compound, symmetry, system, theory, remark, result, measured
ordered W₀.₅Mo₀.₅Te₂, -, "sheet, biaxial strain ε∥ = +1.6%", PET-OMat-S (machine-learned potential), -, lowest optical-branch frequency at the BZ center (negative for an imaginary mode) 70.35 cm⁻¹, -
KNaAl2Te4, I422, -1.5% uniaxial strain along [001], PBE0@PBE, -, calculated VBM–CBM gap 2.86 eV, -
lanthanum lutetium oxide, P3m1, -, DFT-PBEsol, without LO-TO splitting, highest Γ-point phonon frequency 528 cm⁻¹, -
Cd3SSe2, R3, +3% biaxial strain in the (0001) plane, DFT (r2SCAN), -, εzz (z normal to the (0001) plane) -2.793 %, -
AgCrCsO₃, C2/c, -, PBE+U, -, net magnetic moment μ 0.00 μB/atom, -
KTiPI, R3m, -, MACE-MPA-0 (machine-learned potential), -, incompressibility 36 GPa, -
SnGeS2, Pmn21, on the lattice of SnGeSe2, DFT (LDA), -, directional harmonic mean hole mass ⟨1/mh*⟩⁻¹ 0.433 m_e, -
Ga₂In₂SSe₃, R3m, -, revPBE+D3(BJ), -, effective mass of electrons 0.11 m_e, -
HfTaVSi6, P2, -, PBE+rVV10L, doubtful: it includes the strain energy of another functional's geometry, formation enthalpy -0.49 eV atom⁻¹, -
F₂LuSe₂Y, R-3m, "biaxial ε∥ = -1.6%, (0001) plane", DFT-PBEsol, -, effective mass of electrons 0.49 m_e, -
Cd₂HgS₂Se, P3m1, -, DFT-PBE, -, mean atomic volume 27.5 Å3/atom, -
1T-SSeSn, -, -, PET-OMat-S+D3(BJ) (machine-learned potential), -, isotropic shear modulus μ (Hill approximation) 19.99 GPa; Young's modulus (Voigt–Reuss–Hill average) 50.52 GPa; C11 112.1 GPa; C12 31.27 GPa; C13 15.62 GPa; C33 32.98 GPa, -
Sb2SeTe2, -, "sheet, +3% biaxial strain in its plane", DFT-PBE, doubtful, valence band maximum below the vacuum level 5.21 eV, -
PbSb2O6-type SrSb2O6, P-31m, -2.4% biaxial strain in the (0001) plane, DFT-PBE, -, mean atomic volume 14.7 Å3/atom, "unstrained SrSb2O6 (P-31m): volume = 14.35 Å³/atom (294 K, diffraction)"
B2 cesium fluoride, -, -, HSE06@PBE, -, calculated VBM–CBM gap 8.23 eV, CsF (Fm-3m): band gap = 9.9 eV
fluorite-type nickel disilicide, -, "biaxial ε∥ = -1%, (111) plane", DFT-PBE, -, lowest optical-branch frequency at the BZ center (negative for an imaginary mode) 294.2 cm⁻¹, -
Al₂LaO₆Sc, Imm2, -, DFT-PBE, -, directional harmonic mean hole mass ⟨1/mh*⟩⁻¹ 1.116 m_e, -
LaN₂Sc, P4/mmm, lattice fixed to that of LaLuN₂, DFT (LDA), doubtful, D(E) averaged from about 0.2 eV below to about 0.2 eV above EF 0.138 states/eV per atom, -
Ag₃SbTe₄, Pm-3m, -, rSCAN, doubtful: it includes the strain energy of another functional's geometry, formation enthalpy 0.11 eV atom⁻¹, -
Nb3WPt4Si4, Pm, -, MACE-MPA-0 (machine-learned potential), -, formation enthalpy -0.68 eV atom⁻¹, -
praseodymium cuprate, I4/mmm, [100]–[001] shear strain: +3.6%, DFT-PBEsol, -, calculated VBM–CBM gap 0.00 eV, -
Al₂InSb₄Sc, Pmm2, -, DFT-PBEsol, -, volumetric mass density 4.547 g/cc; mean nearest-neighbour distance 2.715 Å; lattice parameter a 4.454 Å; cell parameter along the b axis 8.841 Å; lattice parameter c 6.500 Å; average nearest-neighbor distance at the 4-coordinate Sc site 2.821 Å, -
titanium ditelluride, -, sheet, DFT-PBE, doubtful: it includes the strain energy of another functional's geometry, formation enthalpy -0.66 eV atom⁻¹, -
zincblende indium antimonide, -, -, r²SCAN+D3(BJ), without LO-TO splitting, highest Γ-point phonon frequency 179 cm⁻¹, highest zone-centre phonon = 184.8 cm⁻¹
ordered Ga₀.₅Al₀.₅P, P-4m2, -, MACE-MPA-0 (machine-learned potential), without LO-TO splitting, highest Γ-point phonon frequency 416 cm⁻¹, -
AlCu₂GaS₄, P-3m1, -, DFT (LDA), -, calculated VBM–CBM gap 0.75 eV, -
ordered In₀.₅Ga₀.₅As, P3m1, "-1.5% (0001) biaxial strain, out-of-plane dimension fixed", DFT-PBE, without LO-TO splitting, highest Γ-point phonon frequency 240 cm⁻¹, -
PtS₄W, P-6m2, -, r²SCAN+D3(BJ), -, D(E) averaged from about 0.2 eV below to about 0.2 eV above EF 0.436 states/eV per atom, -
Fe₄MnV, P-6m2, "biaxial ε∥ = +3%, (0001) plane", WC, "doubtful: the average over energy may be far from the value at the Fermi level itself, and can even change the other way", D(E) averaged from about 0.4 eV below to about 0.4 eV above EF 1.218 states/eV per atom; spin polarisation near the Fermi level -3.47 %, -
MoSe₈Sn₃, Pmm2, -, rev-vdW-DF2, doubtful, D(E) averaged from about 0.4 eV below to about 0.4 eV above EF 0.404 states/eV per atom, -
Mg₂PdZn, P4/mmm, [110] axis strained uniaxially by -3%, PET-OMat-S (machine-learned potential), -, mean atomic volume 16.9 Å3/atom, -
MgO₂Sn, P2₁/m, "biaxial ε∥ = -0.5%, (001) plane", PBE+D3(BJ), -, calculated Eg (direct) 2.316 eV, -